{"formula": "EuCu4Cd2In2", "sg": "P63/mmc", "xc": "PBE+U", "mean atomic volume [Å³/atom]": 20.9}
{"formula": "cotunnite (PbCl2)", "case": "+3.6% equibiaxial strain in (010)", "xc": "PBE", "remark": "doubtful", "reciprocal of the direction-averaged inverse hole effective mass [m₀]": 4.287}
{"formula": "HfGe3O8", "sg": "#12", "xc": "HSEsol", "calculated Eg^dir [eV]": 3.313}
{"formula": "gamma''-FeN", "case": "pressure: 3 GPa", "xc": "r2SCAN", "remark": "doubtful", "density of electronic states g(E) within roughly 0.2 eV on either side of the Fermi level [states/eV per atom]": 0.545, "average band velocity magnitude at EF [10⁵ m/s]": 4.102}
{"formula": "Fe3NiN", "sg": "Pm-3m", "case": "at 6 GPa", "xc": "PBEsol", "mean atomic volume [Å³/atom]": 9.8}
{"formula": "ZnO", "sg": "#166", "xc": "PBE+D3(BJ)", "mean atomic volume [Å³/atom]": 10.0, "observed": "ZnO (P63mc): volume 11.80 Å³/atom (diffraction)"}
{"formula": "orthorhombic NiGe", "xc": "PBE", "mean atomic volume [Å³/atom]": 13.8, "observed": "volume 13.40 Å³/atom (diffraction)"}
{"formula": "Pt2Si", "sg": "#139", "xc": "SevenNet-0 (machine-learned potential)", "remark": "doubtful", "formation energy per atom [eV/atom]": -0.71, "observed": "formation enthalpy -213.4 kJ/mol"}